Simulation summary

- PbTi2O5 (Pmmn, No. 59), P = 1.5 GPa: HSE theoretical direct band gap 3.779 eV
- ordered ZnS0.8Se0.2 (Cm, No. 8): WC theoretical direct band gap 1.988 eV
- GaAl2B2N5 (R3m): HSE theoretical direct band gap 4.976 eV
- BeO2 (Pa-3): DD-r²SCANH theoretical direct band gap 8.106 eV
- CdSiN2 (I-42d, No. 122), -2.25% biaxial strain parallel to (001): vdW-DF2 theoretical direct band gap 2.168 eV
- BiCuO2 (P63/mmc, No. 194): GW (G0W0 from r²SCAN) theoretical direct band gap 1.910 eV
- ordered Ga0.25Al0.75N (R3m, No. 160): RS-DDH theoretical direct band gap 4.967 eV [expt.: Ga0.25Al0.75N (alloy, wurtzite, P63mc): band gap = 5.25 eV (film, 300 K, deep-UV photoluminescence)]
- AgSbO3 (C2/m, No. 12): GW (G0W0 from HSE06) theoretical direct band gap 2.352 eV [expt.: AgSbO3 (Fd-3m): optical gap = 2.3 eV (at room temperature, by spectroscopic ellipsometry, on a polished pressed pellet)]
- Cs2SrCdCl6 (Fm-3m, No. 225): DD-RSH-CAM theoretical direct band gap 7.485 eV
- 9R perovskite BaSiO3, -4.5% uniaxial deformation along [1-100]: HSE theoretical direct band gap 5.807 eV
- orthorhombic SiS2: HSE06+D3 theoretical direct band gap 4.504 eV
- SrSbNO2 (Ima2, No. 46): DD-RSH-CAM+SOC theoretical direct band gap 2.018 eV